| compound | space group | case | measured | theory | remark | result |
|---|---|---|---|---|---|---|
| Pb₂ZrTiO₆ | I4/m, #87 | (001) biaxial strain, ε = +3% | - | DFT (PBEsol) | doubtful | CBM effective mass 0.79 m0 |
| NbV | Pm-3m, #221 | using the NbW cell parameters | - | DFT (PBEsol) | - | magnetic moment 0.0 μB/atom |
| rock-salt MgO | - | [111] axis strained uniaxially by +3% | unstrained MgO (rocksalt, Fm-3m): highest zone-centre phonon = 396.5 cm⁻¹ (single crystal, 295 K, infrared reflectance) | DFT (PBEsol) | without LO-TO splitting | highest optical phonon frequency at Γ 373 cm⁻¹ |
| YAgSTe | Pmm2 | -1% biaxial strain in the (001) plane | - | PET-OMat-S+D3(BJ) (machine-learned potential) | - | V/N 24 Å3/atom |
| InGa₃Se₂S₂ | P3m1, #156 | [1-100] axis strained uniaxially by -3% | - | DFT (LDA) | - | V/N 23 Å3/atom |
| Mg6ZnS7 | R-3m | -0.75% uniaxial strain along [0001] | - | DFT (PBE) | - | CBM effective mass 0.41 m0 |
| Li₂HgSiTe₄ | I-42m, #121 | - | - | MACE-MPA-0+D3(BJ) (machine-learned potential) | without LO-TO splitting | highest optical phonon frequency at Γ 364 cm⁻¹ |
| alpha-Ti₃C₂Si | - | - | volume = 11.96 Å³/atom (diffraction) | DFT (PBEsol) | - | V/N 12 Å3/atom |
| rock-salt LuBi | Fm-3m | +1.6% uniaxial strain along [111] | - | MACE-MPA-0 (machine-learned potential) | without LO-TO splitting | highest optical phonon frequency at Γ 113 cm⁻¹ |
| Al₄PAs₃ | Amm2, #38 | - | - | DFT (r2SCAN) | - | direction-averaged hole mass mh (harmonic mean) 0.287 m0 |
| AlInGa₆Sb₈ | F-43m, #216 | under an applied pressure of 0.5 GPa | - | DFT (PBE) | - | calculated energy gap 0.0 eV |
| ZrNbSi2 | Pmmm | - | - | DFT (PBEsol) | - | ΔHf -0.5 eV per atom |
| Cd₄HgSe₅ | Imm2, #44 | - | - | PET-OMat-S (machine-learned potential) | - | incompressibility 44 GPa |
| MoSeTe | - | free-standing 2D crystal, +1.5% equibiaxial in-plane strain | - | DFT (LDA) | doubtful | electron affinity 5.1 eV |
| TiSi | Cmmm, #65 | - | - | DFT (r2SCAN) | - | lowest ω_opt(Γ) (< 0 if imaginary) 149.4 cm⁻¹ |
| rutile-type SiO₂ | - | [110] axis strained uniaxially by +2.4% | unstrained SiO2 (P42/mnm): volume = 7.77 Å³/atom (300 K, diffraction) | DFT (PBE) | - | V/N 8 Å3/atom |